First-principles data

In the lab, HfO2 (phase not stated) shows a band gap of 5.6 eV. o-hafnium oxide [Pca2₁] was studied in HSE, where its calculated VBM–CBM gap equals 5.94 eV.
CaCuOSe [Cmcm] (constrained to the CaCuOS lattice) was studied in GGA-PBE, where its density of states within about 0.2 eV of the Fermi energy equals 0.522 states/eV per atom.
Na₂CuCl₃ [P-3m1] was studied in GGA-PBEsol, where its density ρ equals 3.070 g/cm^3, its ⟨dNN⟩ equals 2.657 Å, its a equals 3.814 Å, its c lattice constant equals 9.271 Å and its mean Cu-site bond distance (CN = 6) equals 2.554 Å.
In2Ga2AlN5 [R3m] (on the lattice of Sc2Ga2AlN5) was studied in DFT-LDA, where its ⟨dNN⟩ equals 2.109 Å and its mean In-site bond distance (CN = 6) equals 2.217 Å.
Within GGA-PBEsol, MgZnSe2 [P3m1] (-0.8% biaxial strain in the (0001) plane) is found to have a lowest zone-centre optic mode frequency (negative when imaginary) of 49.65 cm-1 and a mean high-frequency relative permittivity of 5.971.
A free-standing 2D crystal of ZrVS₄ was studied in GGA-PBEsol, where its work function equals 5.89 eV.
CoNi3Si8 [Cmmm] (-3% uniaxial strain along [001]) was studied in GFN1-xTB (tight binding), where its cell volume per atom equals 14.6 Å^3/atom.
Within r2SCAN+rVV10, Ga₃B₃N₅As [P3m1] (under biaxial strain of +1.5% in the (0001) plane) is found to have a lattice strain perpendicular to the (0001) planes of 0.123 %.
AuHO [Aem2] (under biaxial strain of -0.8% in the (100) plane) was studied in CHGNet 0.3.0+D3(BJ) (machine-learned potential), where its cell volume per atom equals 12.2 Å^3/atom.
As measured, unstrained HfSiO4 (I41/amd) has a highest zone-centre phonon of 1018 cm⁻¹ (Raman spectroscopy). Within GGA-PBE, hafnium silicate [F-43m] (under biaxial strain of +1% in the (001) plane) (remark: without LO-TO splitting) is found to have a top zone-centre optical mode of 1048 cm-1.
Within r²SCAN, ordered InSbSe₁.₅Te₁.₅ [Imm2] ([001] axis strained by -3%, remaining dimensions unchanged) (remark: doubtful) is found to have a density of states within about 0.2 eV of the Fermi energy of 0.355 states/eV per atom.
Within rev-vdW-DF2, boron nitride [Fmm2] (under biaxial strain of -1.2% in the (010) plane) is found to have a first-shell N bond distance (max.) of 1.432 Å and a lattice strain perpendicular to the (010) planes of -0.114 %.
In the lab, unstrained NiO (rock salt, Fm-3m) shows an ordered moment of 2 μB (for Ni). Within DFT-LDA, NiO [Fm-3m] (+0.75% biaxial strain in the (001) plane) (remark: not the ground state) is found to have a density of states within about 0.2 eV of the Fermi energy of 0.960 states/eV per atom, a Fermi velocity averaged over the Fermi surface of 4.098 10⁵ m/s and a largest on-site spin moment of 0.002 μ_B.
Within r²SCAN, GaSc3N4 [P-43m] is found to have an electron effective mass m* of 0.36 m0.
ordered Sn₀.₅Ge₀.₅HfO₄ [Cmm2] was studied in GGA-PBE, where its E_f equals -2.47 eV atom⁻¹.
Within PET-OMAD-S (machine-learned potential), SnGe₂N₄ [Imma] is found to have a cell volume per atom of 11.0 Å^3/atom.